[MACE-MPA-0 (machine-learned potential)] PdTl2Cl6 in Fm-3m, (111) surface, 11.2 Å film: surface energy = 0.06 J m⁻²
[DFT (PBEsol)] Ta5Ru6Pt in Immm, (001) surface, 12.7 Å film: surface energy = 2.95 J m⁻²
[PBEsol+SOC] SrPo in Fm-3m (remark: doubtful: it includes the strain energy of another functional's geometry): formation energy = -1.36 eV/atom
[PET-OMAD-S (machine-learned potential)] Ca2CdPSb in Cmc21: formation energy = -0.88 eV/atom
[DFT (PBEsol)] ordered Hf₀.₆Zr₀.₂Ti₀.₂Se₂, Cl-on-Se substitution (Cl_Se) (site 2 of 10) in a sheet, 1 of 20 replaced (remark: doubtful: it relaxed to a cell whose proportions differ from the given one's by over 8%): work function Φ = 5.10 eV
[DFT-LDA] MnGa2S2Se2 in P1, Hg substituting for Ga (site 2 of 2), 1 in 10: cell spin magnetic moment = 24 μB, maximum site-projected spin moment = 4.338 μB
[r²SCAN+D3(BJ)] monoclinic HfS₂Se₂V in Pm, No. 6, sheet, 2L (remark: doubtful): work function Φ = 5.99 eV
[PET-OMat-S (machine-learned potential)] trigonal Cl₆Mn₂Pb (10-11) surface in P-31m, No. 162, slab thickness = 12.4 Å: surface energy = 0.13 J m⁻²
[DFT (PBEsol)] tetragonal GaRh₂V (100) surface in I4/mmm, No. 139, slab thickness = 5.9 Å: work function Φ = 4.61 eV
[r2SCAN meta-GGA] monoclinic ordered Zr₀.₇₅Ti₀.₂₅O₂ in Pm, No. 6 (remark: doubtful: two programs disagree under PBEsol): refractive index at a wavelength of 589 nm = 2.226
[SCAN] tetragonal Cu₂MnS₄Si in I-42m, No. 121: maximum site-projected spin moment = 4.371 μB [observed: Cu2MnS4Si (Pmn21): ordered moment = 4.1 μB (for Mn, 2 K, neutron powder diffraction)]
[DFT (PBEsol)] orthorhombic Co₃NiPd (001) surface in Cmcm, No. 63, slab thickness = 6.0 Å: surface energy = 2.17 J m⁻²
[DFT (PBEsol)] trigonal ordered Mg₀.₁₂₅Cd₀.₈₇₅Se₀.₅Te₀.₅ in P3m1, No. 156, neutral Se on the Te site (Se_Te) (site 1 of 4), 48-atom host supercell, chemical potentials taken from the elemental phases: energy of formation = -0.41 eV
[HSE06 hybrid DFT] tetragonal CsF₂ in I4/mmm, No. 139, K-on-Cs substitution (K_Cs), 1 of 18 replaced: unit-cell parameter a = 4.177 Å, lattice parameter c = 17.44 Å, average of the 9 shortest interatomic distances from the doping site = 3.137 Å, volume change per atom = -1.206 %
[r2SCAN meta-GGA] orthorhombic ordered Cs₀.₅Rb₀.₅BrF in Cmcm, No. 63: effective mass of electrons = 1.42 m_0
[v2-sregTM] trigonal Ca₂Cu₃ in P-3m1, No. 164: average DOS within approximately ±0.2 eV of the Fermi level = 0.530 states/eV per atom